First-principles data

With PBEsol, we obtain for As2SSc3 (space group Immm) (-2% isotropic strain within the (100) plane) a cell volume per atom of 18.4 Å³/atom.
With r2SCAN, we obtain for AuPt2 (space group C2/m) a cell volume per atom of 16.1 Å³/atom.
With MACE-MPA-0+D3(BJ) (machine-learned potential), we obtain for Mg2BrI3 (space group Pm) (+3% uniaxial strain along [010]) a cell volume per atom of 33.1 Å³/atom.
With HSE06, we obtain for CdPb3Te4 (space group Pmmm) (-1% isotropic strain within the (001) plane) a cell volume per atom of 32.5 Å³/atom.
With LDA, we obtain for As2B5P2Sb (space group R3m) a cell volume per atom of 13.3 Å³/atom.
Calculations on Ca2PdZn3 (space group R-3m) with LDA yield a cell volume per atom of 17.8 Å³/atom.
With AM05, we obtain for Mg2ZnO3 (space group I4/mmm) a cell volume per atom of 9.6 Å³/atom.
Calculations on Lu2O5Sr3Te (space group P4/mmm) with r2SCAN yield a cell volume per atom of 19.0 Å³/atom.
Calculations on AuRhCu2 (space group P4/mmm) with OFR2 yield a cell volume per atom of 13.4 Å³/atom.
With PBEsol, we obtain for CuPt2 (space group P6_3/mmc) a cell volume per atom of 14.0 Å³/atom.
With PET-MAD-S 1.6+D3(BJ) (machine-learned potential), we obtain for Bi2Te2O7 (space group C2/m) (+1% uniaxial strain along [100]) a cell volume per atom of 16.2 Å³/atom.
With r2SCAN, we obtain for Ge3N8SiSn2 (space group R3m) (under uniaxial strain of -1.5% in the [0001] direction) a cell volume per atom of 10.6 Å³/atom.
Calculations on YSc5Se3S3 (space group Cm) with r2SCAN yield a cell volume per atom of 19.7 Å³/atom.
Calculations on AlB2-type ScZn2 with PBEsol yield a cell volume per atom of 16.7 Å³/atom.
With r2SCAN, we obtain for BiTi2 (space group I4/mmm) (+3% isotropic strain within the (100) plane) a cell volume per atom of 20.8 Å³/atom.
Calculations on TaInS2 (space group P-6m2) (-1.2% uniaxial strain along [0001]) with HSEsol yield a cell volume per atom of 19.7 Å³/atom.
As measured, Ag3In (Pm-3m) has a volume of 17.79 Å³/atom (diffraction). Calculations on alpha′-Ag3In with HSE12 yield a cell volume per atom of 18.6 Å³/atom.
With r2SCAN, we obtain for CsKNaSb (space group P-3m1) (under uniaxial strain of -1.5% in the [11-20] direction) a cell volume per atom of 41.5 Å³/atom.
With BEEF-vdW, we obtain for V2TaSn (space group Cmcm) (-0.75% biaxial strain in the (001) plane) a cell volume per atom of 16.4 Å³/atom.
With SevenNet-0+D3(BJ) (machine-learned potential), we obtain for BiSb3SeTe5 (space group Cm) a cell volume per atom of 31.1 Å³/atom.
Calculations on InAl2N3 (space group P3m1) (+3% uniaxial strain along [0001]) with MACE-MPA-0 (machine-learned potential) yield a cell volume per atom of 12.5 Å³/atom.
Calculations on Cd2HgSTe2 (space group C2) with HSE06 yield a cell volume per atom of 28.5 Å³/atom.
Calculations on Br2ClZr (space group Ama2) with rVV10 yield a cell volume per atom of 29.3 Å³/atom.
Calculations on AlF6Sc (space group Fm-3m) with PET-MAD-S 1.6 (machine-learned potential) yield a cell volume per atom of 13.9 Å³/atom.